| formula | space group | case | theory | remark | result | expt. |
|---|---|---|---|---|---|---|
| triclinic ZnBaP2O7 | P-1 | (010)-oriented surface | r²SCAN+rVV10 | - | surface energy σ 0.52 J/m^2 | - |
| monoclinic Bi2Y2O7 | P21 | (10-1)-oriented surface | r2SCAN | - | surface energy σ 0.73 J/m^2 | - |
| orthorhombic MoMg3N4 | Pmn21 | - | r²SCAN+rVV10 | - | calculated bandgap energy 3.46 eV | - |
| trigonal Hf2CaP3 | P-3m1 | - | r2SCAN | - | net spin moment 0.00 μ_B/atom | - |
| Sr2CuF6 | Cmce | - | r²SCAN+rVV10 | - | E_form -3.46 eV per atom | - |
| orthorhombic Au2PdTi | Pmmn | (100)-oriented surface | r2SCAN | - | work function Φ 4.76 eV | - |
| tetragonal AuZr2Sb3 | P-4m2 | - | r2SCAN | - | modulus of elasticity in shear 42 GPa; Young's modulus of elasticity 110 GPa | - |
| hexagonal Mo2Hf | P63/mmc | - | r2SCAN | - | volume per atom 17.9 Å3/atom | Mo2Hf (Fd-3m): volume 18.13 Å³/atom (diffraction) |
| CsLaP2S6 | P21/c | - | r2SCAN | - | E_form -1.21 eV per atom | - |
| tetragonal HgAg2SiTe4 | I-4 | (103)-oriented surface | r²SCAN+rVV10 | - | surface energy σ 0.42 J/m^2 | - |
| tau-Co21Nb2B6 | - | - | r2SCAN | - | ρ 8.65 g/cm^3; energy above the convex hull of competing phases 22 meV/atom; cohesive energy per atom 5.34 eV per atom; density of states at the Fermi energy 0.71 per eV per atom | - |
| A15 AlNb3 | Pm-3n | (100)-oriented surface | r2SCAN | on the Nb2Al side of (100), next to Nb | energy barrier for H2O dissociation from the molecularly adsorbed state (r²SCAN) 0.28 eV; r2SCAN transition-state energy for H2O dissociation -0.617 eV | - |
| hexagonal Bi3InZr5 | P63/mcm | (11-20)-oriented surface | r2SCAN | - | surface energy σ 1.09 J/m^2 | - |
| trigonal Al2Mg2Te2S3 | P-3m1 | - | r2SCAN | - | bulk modulus 26 GPa | - |
| monoclinic Mg2Si2As3P | C2 | Si on the As site (Si_As) | r²SCAN, against HSE06's band edges | - | acceptor ionization energy 0.93 eV; deepest defect transition level, from the nearer of the VBM and CBM 0.90 eV; photon energy ħω_max at the maximum of the defect emission band 0.72 eV; classical carrier capture barrier ΔE_b 0.62 eV | - |
| rhombohedral Fe17Dy2C3 | R-3m | - | r2SCAN | - | volume per atom 12.4 Å3/atom | - |